Calculated properties

At the PBE+D3(BJ) level, orthorhombic CuSbF2Br2 in No. 31 shows a theoretical minimum direct energy gap of 0.938 eV. According to RPBE, tetragonal intermetallic CuIn2 in No. 139 (remark: doubtful: it includes the strain energy of another functional's geometry) has a formation energy per atom of 0.14 eV atom⁻¹. At the PET-OMat-S (machine-learned potential) level, FePtPd6 in Cmcm shows a mean atomic volume of 15.0 A^3/atom. At the GLLB-SC level, monoclinic Ge2SSe in No. 11 ([010] axis strained uniaxially by +0.75%) shows a direction-averaged hole mass m_h (harmonic mean) of 0.518 m0. At the PBE+D3 level, a 2D form of Bi2Te2Se (isotropic in-plane strain of +2.4%) (remark: without LO-TO splitting) shows a highest Γ-point phonon frequency of 146 cm-1. At the GGA-PBEsol level, tetragonal calcium indium arsenide Ca2In3As3 in No. 99 shows a lowest ω_opt(Γ) (< 0 if imaginary) of 46.40 cm-1. According to SevenNet-0 (machine-learned potential), cubic cadmium hafnium zirconium oxide Cd2HfZrO6 in No. 225 has a formation energy per atom of -2.18 eV atom⁻¹. At the HSE06@PBE level, monoclinic gallium aluminum nitride GaAl3N4 in No. 12 ((001) plane strained biaxially by +2%) shows a theoretical minimum direct energy gap of 3.687 eV. When GaAl3N4 (alloy, P63mc) is measured, the band gap is 5.2 eV (film, doped, 295 K, photoluminescence). At the LDA level, orthorhombic NdGeSi in No. 74 ((001) plane strained biaxially by -4.5%, remaining dimensions unchanged) shows a highest spin magnetic moment among all atomic sites of 3.218 μB. At the LDA level, body-centered cubic Au shows a mean Fermi velocity ⟨v_F⟩ of 14.14 10⁵ m/s. At the GGA-PBE level, Ti2V2Si3Pd in Pm (+2% uniaxial strain along [001]) shows a mean atomic volume of 14.9 A^3/atom. At the MACE-MPA-0 (machine-learned potential) level, SnGe3Si2N8 in Pm (+2.4% uniaxial strain along [100]) shows a strain energy of 3.189 meV per atom and a σ_uniaxial (tensile > 0) of 3.442 GPa. According to TPSS, tetragonal SnNiPF in No. 123 (external pressure of 8 GPa) has a total magnetic moment per atom of 0.18 μB per atom. According to GGA-PBE, Zn2MnSi in Fm-3m (at 12 GPa) has a lattice parameter a of 5.947 angstrom, a theoretical density of 6.753 g/cm^3, a mean nearest-neighbor separation of 2.575 angstrom and an average Mn-site bond length (8 nearest neighbors) of 2.575 angstrom. At the GGA-PBEsol level, triclinic copper manganese oxide CuMnO2 in No. 2 ((001) plane strained biaxially by +3%) (remark: doubtful: the k-points may have missed a band edge, or a crossing of bands) shows a CBM effective mass of 0.94 m0. At the LDA level, orthorhombic titanium silicide TiSi in No. 65 (remark: without LO-TO splitting) shows a highest Γ-point phonon frequency of 370 cm-1. According to MACE-MPA-0+D3(BJ) (machine-learned potential), hexagonal GeSiC2 in No. 187 (remark: doubtful: it relaxed to a cell whose proportions differ from the given one's by over 8%) has a mean atomic volume of 15.4 A^3/atom. At the r²SCAN level, trigonal Cd2STe in No. 156 shows a mean atomic volume of 30.1 A^3/atom. According to GW (G₀W₀@PBE), wurtzite GaN in No. 186 ((0001) plane strained biaxially by +3%) has a theoretical energy band gap of 2.63 eV. As measured, unstrained GaN (2H, P63mc) has a band gap of 3.44 eV (direct). According to PBE+SOC, Li3Ag in Fm-3m has a DOS within ~0.2 eV of E_F of 0.363 states/eV per atom and a mean Fermi velocity ⟨v_F⟩ of 7.403 10⁵ m/s. At the PET-OMAD-S (machine-learned potential) level, InGaPSb in Pmm2 shows a Debye temperature from elastic wave velocities of 244.8 K. According to HSE, α-BiFeO3 ((0001) plane strained biaxially by +1.5%) has a theoretical minimum direct energy gap of 3.321 eV and a highest spin magnetic moment among all atomic sites of 4.116 μB. Experiment gives BiFeO3 (R3c) an ordered moment of 3.9 μB (for Fe, give or take 0.2, including the spin that spreads onto neighbouring oxygen, at 5 K, by inelastic neutron scattering, on a single crystal). According to GGA-PBE, orthorhombic barium yttrium zinc oxide Ba2YZn4O8 in No. 65 has a formation energy per atom of -1.96 eV atom⁻¹. At the rev-vdW-DF2 level, rhombohedral magnesium titanium oxide MgTiO3 in No. 148 (with the lattice vectors of CdTiO3) shows a theoretical energy band gap of 3.41 eV. In the lab, unstrained MgTiO3 (R-3) shows a band gap of 3.7 eV (298 K).